First-principles data

- WPt3 [I4/mmm]: GGA-PBEsol (remark: doubtful: it includes the strain energy of another functional's geometry) enthalpy of formation -0.28 eV atom⁻¹
- LaTaO4 (lanthanum tantalate) [C2/c]: HSE03 calculated maximum bandgap in the neighbourhood of the Fermi energy 5.284 eV, calculated E_LUMO − E_HOMO 5.284 eV
- Mo1 Se1 Te1 [R3m], two-dimensional structure, 2 layers: DFT-LDA cleavage energy Ecl 0.29 J/m²
- Cu3Al [P4/mmm], Sn substituting for Al, 1 in 8: GGA-PBE lattice parameter along the a axis 3.746 Å, cell length c 3.673 Å, ⟨d⟩ from the doped site to its 12 NNs 2.698 Å, change in average atomic volume 1.976 %
- C2 Cs2 Pt1(11-20) slab [P-3m1], 5.8 Å film: GGA-PBE calculated minimum direct energy gap 1.133 eV
- BaSrTi2O6 [R3m], Ni substituting for Ti (site 1 of 2), 1 in 8: PBE0 (remark: doubtful) calculated maximum bandgap in the neighbourhood of the Fermi energy 2.347 eV [measured: Ba0.5Sr0.5TiO3 (alloy, Pm-3m): optical gap 3.2 eV (film, spin-coated at 8000 rpm on Si, annealed at 850 C, Tauc plot from reflectance)]
- PbRuO4 [P-421m], (100) surface, 9.5 Å film: GGA-PBE density of states within about 0.2 eV of the Fermi energy 0.509 states/eV per atom
- LaB6 (lanthanum hexaboride) [Pm-3m], neutral B interstitial, 28-atom cell, B-rich: r²SCAN defect formation enthalpy ΔHf 4.36 eV
- W3Ag [Cmmm], (010) surface, 4.4 Å film: r2SCAN+rVV10 calculated bandgap 0.00 eV
- Cd2 S2 Se1 Zn1 [Imm2]: GGA-PBEsol V/N 23.9 Å³/atom
- K1 N2 Na1 Pb1 [P-4m2]: WC density of states within about 0.4 eV of the Fermi energy 0.326 states/eV per atom
- TaNbN2, (10-10) film, about 10 Å thick, with C for the outermost N: GGA-PBEsol average nearest-neighbor distance ⟨dNN⟩ 2.162 Å, thickness between the outermost atoms 8.851 Å, separation between a replacement atom and the closest atom in the rest of the thin film 2.095 Å
- zinc-blende boron phosphide: GGA-PBEsol V/N 11.6 Å³/atom [measured: volume 11.77 Å³/atom (diffraction)]
- Ti3CN2 [P21/m], (100) surface, 10.5 Å film: GGA-PBE E_vac − EF 3.86 eV
- Ag1 Cu1 Hf4(100) slab [C2/m], 17.0 Å film: DFT-LDA density of states within about 0.2 eV of the Fermi energy 1.086 states/eV per atom
- Co4 Mo1 Si4 V3 [P-43m]: GGA-PBE ΔE_mix vs. F-43m VCoSi and F-43m MoCoSi -9.077 meV per atom
- Ge2 Ni1 Ru1(100) slab [P21], 14.3 Å film: GGA-PBEsol (remark: doubtful: it includes the strain energy of another functional's geometry) surface energy per unit area 1.75 J/m²
- MnP-type palladium monogermanide, neutral Ge on the Pd site, 32-atom cell, Ge-rich: MACE-MPA-0 (machine-learned potential) defect formation enthalpy ΔHf 0.99 eV
- C1 Cl2 N2 Sr2 [C2/m]: MACE-MPA-0 (machine-learned potential) enthalpy of formation -1.70 eV atom⁻¹
- La1 Nb2 O8 Y1 [C2], neutral La on the Nb site (site 2 of 2), 24-atom cell: GGA-PBEsol calculated maximum bandgap in the neighbourhood of the Fermi energy 2.666 eV, calculated E_LUMO − E_HOMO 0.320 eV
- Al3 Co2 Cu2 In3 [Pm]: revPBE density of states within about 0.4 eV of the Fermi energy 0.399 states/eV per atom
- zinc-blende InP [F-43m], neutral H interstitial, 32-atom cell: PBE+D4 (remark: doubtful) net spin magnetization integrated over the cell 0.164 μB, largest local magnetic moment (spin contribution) 0.029 μB
- Hf1 O4 Zr1(010) slab [Pmmn], 7.1 Å film: r²SCAN average nearest-neighbor distance ⟨dNN⟩ 2.012 Å, slab thickness between the outermost nuclei 5.663 Å, shortest interatomic distance d_min 1.982 Å
- zinc-blende SiGe [F-43m]: HSE calculated bandgap 1.17 eV [measured: Si0.5Ge0.5 (alloy, amorphous): optical gap 1.45 eV (film, hydrogenated a-Si,Ge:H, about 50 at.% Ge, glow discharge, Tauc plot)]